First-principles data

compound; space group; case; functional; result; experiment
MoGeSi; P4/mmm; -; r²SCAN; "density 7.673 g/cm^3; ⟨dNN⟩ 2.621 Å; cell length a 3.261 Å; c lattice constant 8.007 Å; average of the 10 shortest interatomic distances from the Mo site 2.659 Å"; -
Nb5Mo; Cmmm; -; r²SCAN; "density 8.838 g/cm^3; ⟨dNN⟩ 2.806 Å; cell length a 4.623 Å; unit-cell parameter b 13.93 Å; c lattice constant 3.270 Å; average of the 8 shortest interatomic distances from the Mo site 2.806 Å"; -
AuLi4Cl3; Pm-3m; -; HSE06; "density 3.852 g/cm^3; ⟨dNN⟩ 2.613 Å; cell length a 5.226 Å; average of the 6 shortest interatomic distances from the Li site 2.613 Å"; -
Ir2TiSc; Cmmm; -; r²SCAN; "density 12.63 g/cm^3; ⟨dNN⟩ 2.739 Å; cell length a 6.095 Å; unit-cell parameter b 6.781 Å; c lattice constant 3.037 Å; average of the 14 shortest interatomic distances from the Ti site 2.919 Å"; -
Al2Co6ZrY3; R3m; -; r²SCAN; "density 6.880 g/cm^3; ⟨dNN⟩ 2.561 Å; cell length a 5.253 Å; c lattice constant 23.20 Å; mean nearest-neighbour (NN) distance of zirconium for a coordination number of 16 3.001 Å; mean nearest-neighbour (NN) distance of yttrium for a coordination number of 16 3.023 Å"; -
LaEr2NC2; P-3m1; -; PBEsol; "density 8.983 g/cm^3; ⟨dNN⟩ 2.474 Å; cell length a 3.522 Å; c lattice constant 8.801 Å; average of the 6 shortest interatomic distances from the Er site 2.440 Å"; -
In3Pd2Cu; P-3m1; -; r²SCAN; "density 10.00 g/cm^3; ⟨dNN⟩ 2.805 Å; cell length a 4.596 Å; c lattice constant 5.637 Å; average of the 8 shortest interatomic distances from the Cu site 2.811 Å"; -
half-Heusler PtTiGe; F-43m; -3% biaxial strain in the (110) plane; r²SCAN; "density 10.33 g/cm^3; ⟨dNN⟩ 2.518 Å; distance from platinum to the closest atom in its first coordination shell 2.517 Å; longest Pt bond length in the first coordination shell 2.576 Å; lattice strain Δd/d0 of the (110) planes 2.533 %"; -
ZnCaSr; P4/nmm; -; r²SCAN; "density 3.070 g/cm^3; ⟨dNN⟩ 3.242 Å; cell length a 4.969 Å; c lattice constant 8.462 Å; average of the 12 shortest interatomic distances from the Ca site 3.558 Å"; -
InGaP2; Cmmm; -; r²SCAN; "density 4.234 g/cm^3; ⟨dNN⟩ 2.413 Å; cell length a 9.599 Å; unit-cell parameter b 10.06 Å; c lattice constant 4.006 Å; mean nearest-neighbour (NN) distance of gallium for a coordination number of 4 2.383 Å"; -
La2Co4B2SiGe; Amm2; -; r²SCAN; "density 7.009 g/cm^3; ⟨dNN⟩ 2.265 Å; cell length a 5.254 Å; unit-cell parameter b 5.253 Å; c lattice constant 10.91 Å; mean nearest-neighbour (NN) distance of germanium for a coordination number of 4 2.297 Å"; -
TlPS3; Immm; -; HSE06; "density 4.086 g/cm^3; ⟨dNN⟩ 2.278 Å; cell length a 7.102 Å; unit-cell parameter b 8.347 Å; c lattice constant 9.093 Å; average of the 10 shortest interatomic distances from the Tl site 3.561 Å"; a = 6.892, b = 7.932, c = 9.019 Å (diffraction, on the paper's own axes)
CaO4Br2; Ccce; -; HSE06+D3; "density 3.813 g/cm^3; ⟨dNN⟩ 1.824 Å; cell length a 5.880 Å; unit-cell parameter b 13.49 Å; c lattice constant 5.797 Å; average of the 8 shortest interatomic distances from the Ca site 2.499 Å"; -
LaLuScAu3; I4/mmm; -; r²SCAN; "density 11.79 g/cm^3; ⟨dNN⟩ 2.987 Å; cell length a 4.978 Å; c lattice constant 21.59 Å; Au-site bond distance averaged over the first neighbor shell 3.224 Å"; -
PtPd3Zn2Si4; C2; -; r²SCAN; "density 7.858 g/cm^3; ⟨dNN⟩ 2.465 Å; cell length a 8.906 Å; unit-cell parameter b 6.894 Å; c lattice constant 5.501 Å; interaxial angle β in the conventional cell 108.6 degrees"; -
Ti8ZnPt3; C2/m; -; r²SCAN; "density 9.008 g/cm^3; ⟨dNN⟩ 2.723 Å; cell length a 8.834 Å; unit-cell parameter b 8.837 Å; c lattice constant 5.358 Å; interaxial angle β in the conventional cell 114.3 degrees"; -
InKO2; P63/mmc; -; r²SCAN; "density 5.337 g/cm^3; ⟨dNN⟩ 2.343 Å; cell length a 3.306 Å; c lattice constant 12.23 Å; average of the 6 shortest interatomic distances from the In site 2.222 Å"; -
BiInNb6; Pm-3; -; r²SCAN; "density 9.634 g/cm^3; ⟨dNN⟩ 2.742 Å; cell length a 5.336 Å; mean nearest-neighbour (NN) distance of indium for a coordination number of 12 2.984 Å; mean nearest-neighbour (NN) distance of bismuth for a coordination number of 12 2.981 Å"; -
Ir4Mg4AlB; C2/m; -; r²SCAN; "density 9.569 g/cm^3; ⟨dNN⟩ 2.356 Å; cell length a 6.563 Å; unit-cell parameter b 8.134 Å; c lattice constant 6.550 Å; interaxial angle β in the conventional cell 116.2 degrees"; -
Sc2SiTe; R3m; -; r²SCAN; "density 4.364 g/cm^3; ⟨dNN⟩ 2.783 Å; cell length a 3.994 Å; c lattice constant 20.30 Å; average of the 6 shortest interatomic distances from the Si site 2.718 Å"; -
Sc2Ba3S6; I4/mmm; -; r²SCAN; "density 3.772 g/cm^3; ⟨dNN⟩ 2.648 Å; cell length a 4.948 Å; c lattice constant 24.97 Å; average of the 5 shortest interatomic distances from the Sc site 2.498 Å"; -
C16 Zr2Ni; I4/mcm; -; r²SCAN; "density 7.296 g/cm^3; ⟨dNN⟩ 2.707 Å; cell length a 6.473 Å; c lattice constant 5.240 Å; average of the 15 shortest interatomic distances from the Zr site 3.154 Å"; density = 7.234 g/cm³ (single crystal, 293 K), a = 6.49, c = 5.252 Å
Mo2Si; I4/mcm; -; r²SCAN; "density 8.440 g/cm^3; ⟨dNN⟩ 2.521 Å; cell length a 5.933 Å; c lattice constant 4.918 Å; mean nearest-neighbour (NN) distance of molybdenum for a coordination number of 15 2.912 Å"; -
rock salt muriate of potash; Fm-3m; -; PBEsol; "density 2.038 g/cm^3; ⟨dNN⟩ 3.120 Å; cell length a 6.240 Å; average of the 6 shortest interatomic distances from the K site 3.120 Å"; density = 1.984 g/cm³ (cubic, specific gravity), a = 6.293 Å (sylvite)